Calculated properties

Formula  Space group  Case  Functional  Remark  Result  measured
HfZrVN3  P3m1  -  PBEsol  doubtful  formation energy -1.67 eV per atom  -
MnNbO3  R3c  -  r2SCAN  -  largest spin moment on one atom 4.460 μB  -
NiIn2O4 spinel  -  -  rVV10  -  density of states within about 0.4 eV of the Fermi level 0.452 states/eV per atom; spin polarisation near the Fermi level -98.30 %; largest spin moment on one atom 1.521 μB  -
TaGe  F-43m  -  PBE  -  volume 25.0 Å³ per atom  -
Na3H6TaO7  R3  -  PBEsol  doubtful  hole mass (harmonic mean over directions) 4.674 m_e  -
Ru2NbN3  P-3m1  -  optB88-vdW  doubtful  density of states within about 0.2 eV of the Fermi level 0.295 states/eV per atom  -
SnPtS4  C2/m  -  PET-OMat-S+D3(BJ) (machine-learned potential)  -  formation energy -0.51 eV per atom  -
rutile-type WO2  -  +1.6% biaxial strain parallel to (001)  PET-MAD-S 1.6 (machine-learned potential)  -  volume 11.3 Å³ per atom  unstrained WO2 (P21/c): volume 11.09 Å³/atom (diffraction)
NaAsF4  Cmmm  -  PBEsol  -  mean electron effective mass 1.09 electron masses  -
RuCoPdSi6  Imm2  -  PET-OMat-S (machine-learned potential)  without LO-TO splitting  highest zone-center phonon frequency 419 cm⁻¹  -
MgZnO2  P3m1  -3% biaxial strain in the (0001) plane  PBE  -  hole mass (harmonic mean over directions) 1.012 m_e  -
AgCu3O2  Cmce  +2% uniaxial deformation along [100]  PBEsol0  -  computed smallest direct gap 2.606 eV  -
cubic perovskite BaZrO3  -  -  r2SCAN  -  formation energy -3.65 eV per atom  formation enthalpy -1780 kJ/mol (298 K, Barin's thermochemical tables)
Ni4AuCuSn2  R-3m  +1.5% biaxial strain parallel to (0001)  PBE  -  volume 14.7 Å³ per atom  -
Mg3Zn4S2Se5  R3m  +2.25% shear strain between [1-100] and [0001]  PBE  -  hole mass (harmonic mean over directions) 0.393 m_e; energy relative to the unstrained cell 0.713 meV/atom; shear stress 0.429 GPa  -
Sb2Te3  R-3m  -0.5% biaxial strain in the (0001) plane  PBE+D3(BJ)  without LO-TO splitting  highest zone-center phonon frequency 170 cm⁻¹  unstrained Sb2Te3 (rhombohedral, R-3m): highest zone-centre phonon 165 cm⁻¹ (Raman spectroscopy)
Pb2MgSeTe2  P3m1  at 3 GPa  PBEsol+D3  doubtful: the gap is so narrow that the bands may be crossed or inverted  computed band gap 0.07 eV  -
RhCuAl4  I422  +1% uniaxial strain along [001]  PBEsol  -  lattice constant a 5.982 Å; lattice constant c 5.040 Å; density 5.051 g/cm³; mean distance to the nearest neighbour 2.550 Å; shortest distance from Al to its first shell of neighbours 2.566 Å; longest distance from Al to its first shell of neighbours 3.199 Å  -
Ba2TiTaO6  P4/mmm  -1.2% biaxial strain parallel to (100)  MACE-MPA-0 (machine-learned potential)  -  energy relative to the unstrained cell 3.529 meV/atom; mean in-plane stress, positive in tension -3.499 GPa  -
In2SeS  P-6m2  -0.8% biaxial strain in the (0001) plane  PBE+D3(BJ)  -  strain normal to the (0001) plane 0.529 %  -
YGa3N4  Pm-3m  on the lattice of ScGa3N4  SevenNet-0 (machine-learned potential)  -  shear modulus (Hill average) 133.7 GPa; Young's modulus (Hill average) 354.4 GPa; elastic constant C11 611.1 GPa; elastic constant C12 202.6 GPa; elastic constant C44 100.0 GPa; Poisson's ratio (Hill average) 0.326  -
H2HfMoO6  R-3  -  PBE  without LO-TO splitting  highest zone-center phonon frequency 1269 cm⁻¹  -
Ge3Si3N8  P-6  +2% uniaxial strain along [0001]  PBE+D3(BJ)  -  hole mass (harmonic mean over directions) 1.179 m_e  -
6H-SiC  -  -  PBE  -  volume 10.5 Å³ per atom  volume 10.36 Å³/atom (6-layer polytype, diffraction)